First-principles data

periclase (MgO)
functional: r2SCAN
mass density: 3.60 g/cc
energy relative to competing phases: -1570 meV atom⁻¹
cohesive energy: 5.25 eV/atom
measured: density 3.58 g/cm³ (Irtran 5), cohesive energy 5.2 eV per atom (from formation heats)

L1_2 Al3Ti at Ti richness 0.65
functional: Quantum ESPRESSO (PBE, unrelaxed)
A_{100}/A_total: 22.5 %
average WF: 4.28 eV

TlCuSc2Se4 in R3m, element: Cu, temperature: 600, vacancies: 0
functional: PET-MAD, by classical dynamics
remark: an upper limit
log₁₀ D_tr of Cu in the defect-free crystal at 600 K (uMLIP-MD, value or upper bound): -5.85 cm²/s
log10 of the Cu-ion conductivity (or its upper bound) at 600 K in the defect-free crystal from MD with a universal machine-learning potential: -1.35 S/cm

Ba3InN in Pm-3m, no spin
functional: r²SCAN+rVV10
calculated E_gap: 0.0 eV

trigonal CsDy(SO4)2 in P-3m1, No. 164
functional: r2SCAN
position of the hole polaron level relative to the valence band edge: 2.90 eV
hole self-trapping energy: 1.25 eV

KAgPtCl6 in R3
functional: r²SCAN+rVV10
average volume per atom: 24 A^3/atom

orthorhombic GaOCl in Pca21, No. 29
functional: r²SCAN+rVV10
average volume per atom: 20 A^3/atom

C2H4/MgO(001) (Ca site)
functional: VASP (PBE-D3)
binding energy (BE): 0.296 eV

orthorhombic SrCaSn in Pnma, No. 62
functional: r2SCAN
average volume per atom: 35 A^3/atom
measured: volume 35.12 Å³/atom (diffraction)

silicon (111) surface strained by −1.9% with hydrogen on two thirds of its sites and SH on the rest
functional: HSE06
ionization potential (IP): 5.08 eV
vacuum level relative to the conduction band minimum: 4.16 eV

Ac2SbI2 in P-3m1
functional: rev-vdW-DF2
enthalpy of formation: -1.4 eV/atom

orthorhombic TcPd9As in Pmmm, No. 47
functional: r2SCAN
enthalpy of formation: -0.1 eV/atom

tetragonal Sr2MnFeO6 in P4/mmm, No. 123
functional: r²SCAN+U
remark: the magnetic order is undecided
maximum local magnetic moment: 3.47 μ_B
net magnetization: 0.00 T
abs(P(E_F)): 0.0 %
lowest energy among non-FM spin configurations, referenced to FM: 0.0 meV per magnetic atom

ErPt in Pnma, (210) surface
functional: r2SCAN
work function φ: 3.5 eV

WS2, doped with 10^20.5 cm⁻³ Nb, grown at 1100 °C with anion share 0.75 and 10^−3.5 bar of hydrogen, annealed at 425 °C
functional: our DFT code (r²SCAN)
remark: hydrogen from H2 or its compound with the anion, whichever gives it the lower chemical potential
log10 of the free hole concentration p in cm⁻³: 20.50
log10 of the solubility limit in cm⁻³: 20.84
supersaturation expressed as a chemical potential difference: -0.254 eV

uncomplexed titanium point defect in ZrO2 with μ(O) at −3 eV relative to its reference
functional: HSE06
remark: Fermi level 2 eV below the conduction edge
formation energy E_f: 0.410 eV

orthorhombic ZrGeSi in Cmcm, No. 63
functional: r2SCAN
net magnetic moment μ: 0.0 Bohr magnetons per atom

orthorhombic BaGeH in Cmcm, No. 63
functional: r²SCAN+rVV10
net magnetic moment μ: 0.0 Bohr magnetons per atom

rhombohedral YOF in R-3m, No. 166, (0001)-oriented surface
functional: band alignment in G0W0 (on r²SCAN's bands)
G0W0 ionization potential: 8.22 eV
electron affinity χ of the lowest-energy surface from G_0W_0: 0.58 eV

10^15 cm⁻³ Se-doped CuI from growth at 250 °C and anion share 1
functional: VASP (PBEsol with hybrid band edges)
log10 of the free hole concentration p in cm⁻³: 19.19
base-10 logarithm of the compensating charge per cubic centimeter: 16.81
supersaturation expressed as a chemical potential difference: -0.0522 eV

orthorhombic KAgCa2Cl6 in Pmmn, No. 59
functional: r²SCAN+rVV10
net magnetic moment μ: 0.0 Bohr magnetons per atom

chalcopyrite CuBSe2 in I-42d
functional: r2SCAN
mass density: 5.71 g/cc
cohesive energy: 3.97 eV/atom

B2 ZrRu in Pm-3m, No. 221, (100)-oriented surface
functional: PBE
surface energy: 2.2 J/m^2

cubic CaPt3S4 in Pm-3n, No. 223, (211)-oriented surface, alternative termination
functional: r²SCAN+rVV10
surface energy: 1.3 J/m^2